According to HSE06@PBE, InAlCdTe$_{4}$ (I$\bar{4}$) has a theoretical minimum direct band gap of 2.002 eV.
At the PBE level, wurtzite ZnS (-2% equibiaxial strain in (0001)) shows an atomic volume of 19.6 Å³ per atom. In experiments on unstrained ZnS (P63mc), the volume is 19.81 Å³/atom (diffraction).
According to PBE, ordered Hf$_{0.25}$Zr$_{0.75}$O$_{2}$ (Immm) has a directionally averaged hole effective mass (harmonic mean) of 2.041 m_e.
At the PBE level, Cd2AsCl (P3m1) (-3.6% biaxial strain in the (0001) plane) shows an atomic volume of 29.9 Å³ per atom.
According to LDA, zinc-blende HfC (F-43m) has a compression modulus of 173 GPa. In the lab, HfC (rock salt, Fm-3m) shows a bulk modulus of 243 GPa (single crystal, from measured single-crystal elastic constants).
At the PBE+D3(BJ) level, ordered W$_{0.5}$Mo$_{0.5}$Se$_{0.5}$Te$_{1.5}$ (P3m1) shows a formation energy from the elements of -0.27 eV per atom.
At the r2SCAN level, MnKH$_{3}$ (Pm$\bar{3}$m) (ferromagnetic) shows a maximum local spin moment of 4.206 μB.
At the PBE level, wurtzite CdO (P63mc) (+2% biaxial strain in the (11-20) plane) shows an energy difference ΔE with respect to the unstrained lattice of 3.687 meV per atom and an average in-plane stress (tensile positive) of 1.890 GPa.
At the GLLB-SC level, ordered In$_{1.5}$Ga$_{0.5}$O$_{3}$ (R3) shows a theoretical band gap of 3.01 eV.
According to LDA, ordered VTa$_{0.5}$Nb$_{0.5}$O$_{4}$ (C2/m) (-1.5% equibiaxial strain in (100)) has a net magnetization of 0.28 μB/atom.
At the PBE level, ordered CoPtGe$_{0.5}$Si$_{1.5}$ (Pm) shows an electronic DOS in a window of about ±0.2 eV centered on the Fermi energy of 0.234 states/eV per atom.
According to r2SCAN, PbGeC$_{2}$ (P$\bar{4}$m2) (uniaxial [110] strain of -1%) has an atomic volume of 14.8 Å³ per atom.
At the PET-OMat-S (machine-learned potential) level, InAlN2 (Cm) (remark: without LO-TO splitting) shows a highest-frequency Γ mode without LO–TO splitting of 730 1/cm.
At the PBE0@PBE level, a 2D sheet of TlTeCl shows an EA of 5.06 eV.
According to PBE+D3(BJ), ordered In$_{0.75}$Al$_{0.25}$P$_{0.25}$As$_{0.75}$ (P3m1) has an atomic volume of 26.6 Å³ per atom.
At the LAK level, PbSrSiGeO$_{6}$ (Pmmm) (+1.5% equibiaxial strain in (001)) shows a theoretical minimum direct band gap of 1.725 eV.
At the LDA level, a 2D sheet of Sb$_{2}$AsPS$_{8}$ shows an EA of 4.94 eV.
At the PBE+D3(BJ) level, ordered In$_{0.25}$Ga$_{0.25}$Al$_{0.5}$P (Pm) shows a theoretical band gap of 1.31 eV.
According to LDA, ordered ZnIn$_{0.5}$Al$_{1.5}$O$_{4}$ (R$\bar{3}$m) has a directionally averaged hole effective mass (harmonic mean) of 1.753 m_e.
At the optB86b-vdW level, NbZrHfN$_{3}$ (P$\bar{3}$m1) (P$\bar{3}$m1-ordered, unlike-pair fraction 33%) shows an electronic DOS in a window of about ±0.4 eV centered on the Fermi energy of 0.356 states/eV per atom.
According to PBEsol, CdCuO2 (P3m1) (+2.4% uniaxial strain along [0001], other dimensions held) (remark: doubtful) has a net magnetization of 0.17 μB/atom.
At the AM05 level, HfCSi (Fdd2) (at 1.5 GPa) shows an electronic DOS in a window of about ±0.2 eV centered on the Fermi energy of 0.245 states/eV per atom.
At the PBE level, La3Ti2AlO9 (P-3m1) shows a formation energy from the elements of -3.21 eV per atom.
At the PET-MAD-S 1.6 (machine-learned potential) level, CuGe$_{4}$Se$_{2}$Te$_{3}$ (Cm) shows a lowest q = 0 optical phonon frequency ν$_{opt}$ (minus sign if imaginary) of 16.68 1/cm.
At the BLYP level, wurtzite InSb (P6$_{3}$mc) (remark: without LO-TO splitting) shows a highest-frequency Γ mode without LO–TO splitting of 154 1/cm. As measured, InSb (zinc blende, F-43m) has a highest zone-centre phonon of 180 cm⁻¹ (Raman spectroscopy).
At the PBEsol level, PbBa$_{2}$GeF$_{12}$ (C2/m) shows a directionally averaged hole effective mass (harmonic mean) of 3.284 m_e.
At the PBE level, perovskite SnBaO$_{3}$ (at 6 GPa) shows an a of 4.126 Å, a crystal density of 7.186 g/cm^3, a mean nearest-neighbour distance of 2.234 Å and an average of the 6 shortest interatomic distances from the Sn site of 2.063 Å. As measured, SnBaO3 (Pm-3m) at ambient pressure has a density of 7.24 g/cm³. As measured, SnBaO3 (perovskite, Pm-3m) at ambient pressure has a = 4.1 Å.
At the PW91 level, PbSi$_{4}$C$_{5}$ (R3m) shows a directionally averaged hole effective mass (harmonic mean) of 0.612 m_e.
At the PBEsol level, rhombohedral Sb (R-3m) (-2% uniaxial strain along [11-20]) (remark: without LO-TO splitting) shows a highest-frequency Γ mode without LO–TO splitting of 140 1/cm. As measured, unstrained Sb (R-3m) has a highest zone-centre phonon of 155.8 cm⁻¹ (single crystal, 7 K, femtosecond pump-probe reflectivity).
According to MACE-MPA-0 (machine-learned potential), Bi3Sb (Cm) (+1.5% uniaxial strain along [100]) has an atomic volume of 36.1 Å³ per atom.
At the PBE level, Sn$_{2}$PdAu (P$\bar{3}$1m) shows an atomic volume of 22.5 Å³ per atom.
At the LDA level, SrAl2ZrO6 (I-42m) shows a theoretical minimum direct band gap of 2.801 eV.